First-principles data

Task: estimate the PET-MAD-S 1.6 (machine-learned potential) result for LiGaO2 [P63/mmc].
Answer: V/N 10.7 Å³ per atom
In experiments on LiGaO2 (Pna21), the volume is 10.75 Å³/atom (diffraction).